Calculated properties

At the WC level, VRuO₄ in Cmmm (at a pressure of 5 GPa) shows a theoretical band gap of 0.0 eV.

At the GGA-PBE level, Sc₂YN₃ in P3̄m1 (remark: doubtful) shows an elastic constant C44 of 131.0 GPa, a Poisson's ratio (Hill average) of 0.202, a longitudinal speed of sound in a polycrystal of 8.606 km/s, a transverse speed of sound in a polycrystal of 5.259 km/s and an elastic Debye temperature of 743.3 K.

According to optB88-vdW, Mn₃CrTe₄ in C2/m has a density of states at the Fermi level of 0.444 states/eV per atom, a spin polarisation near the Fermi level of -70.12 % and a largest spin moment on one atom of 4.024 μB.

According to HSE06@PBE, AlGaO₃ in R3 (+2.25% (0001) biaxial strain, out-of-plane dimension fixed) has a theoretical smallest direct gap of 4.785 eV. Measurements on AlGaO3 (alloy, R-3c) find a band gap of 6.45 eV (film, XPS energy-loss onset).

According to r²SCAN, Mo₂O₃Se₃ in Cmm2 (at a pressure of 4 GPa) has a lattice constant a of 7.304 Å, a lattice constant b of 9.119 Å, a lattice constant c of 5.111 Å, a density of 4.652 g/cm³, a mean distance to the nearest neighbour of 2.023 Å and a mean distance from the Mo site to its first shell of neighbours of 1.827 Å.

At the SevenNet-l3i5 (machine-learned potential) level, CuGaAl in Fmmm (+3% biaxial strain in the (001) plane) (remark: doubtful: it relaxed to a cell whose proportions differ from the given one's by over 8%) shows an energy relative to the unstrained cell of 8.027 meV/atom and a mean in-plane stress, positive in tension of 2.563 GPa.

At the r2SCAN+rVV10 level, NbTa₂N₃ in P6̄ ((101̄0) in-plane biaxial strain of +0.5%) (remark: doubtful) shows a density of states within about 0.2 eV of the Fermi level of 0.093 states/eV per atom.

At the GGA-PBEsol level, ordered Mg₀.₅Zn₀.₅ in Pm3̄m shows a density of states within about 0.2 eV of the Fermi level of 0.317 states/eV per atom and a mean Fermi velocity of 12.91 10⁵ m/s.

According to GGA-PBE, CoNbSi₂ in Pmmm (same cell size and shape as HfCoSi₂) has a magnetic moment of 0.0 μB per atom.

At the HSE06@PBE level, SnHfO₄ in Cmmm ((001) in-plane biaxial strain of -2.25%) shows a theoretical smallest direct gap of 4.373 eV.

At the GGA-PBE level, VTa₃Ti₄C₈ in C2/m (uniaxial strain ε = +1.2% along [001]) (remark: doubtful: the average over energy may be far from the value at the Fermi level itself, and can even change the other way) shows a density of states within about 0.4 eV of the Fermi level of 0.353 states/eV per atom.

At the PBE+D3(BJ) level, PtHfS₂Se₂ in Pm (uniaxial strain ε = -3% along [010]) shows a volume of 21 Å³ per atom.

According to SCAN, MoWSiN in R3m (at a pressure of 1.5 GPa) has a volume of 12 Å³ per atom.

At the GGA-PBEsol level, ordered SnHf₀.₅Ti₀.₅O₃ in Fm3̄m (same cell size and shape as Pb₂HfTiO₆) shows a mean distance to the nearest neighbour of 2.143 Å and a mean distance from the Sn site to its 12 nearest neighbours of 2.844 Å.

According to r²SCAN, TaTiSi₄ in F222 ((010) in-plane biaxial strain of +2%) has a longest distance from Si to its first shell of neighbours of 3.281 Å and a strain normal to the (010) plane of -0.547 %.

At the DFT-LDA level, YTaO₄ (yttrium orthotantalate) in P4̄m2 (at a pressure of 5 GPa) shows a volume of 11 Å³ per atom. In experiments on YTaO4 (P2/c) at ambient pressure, the volume is 12.21 Å³/atom (diffraction).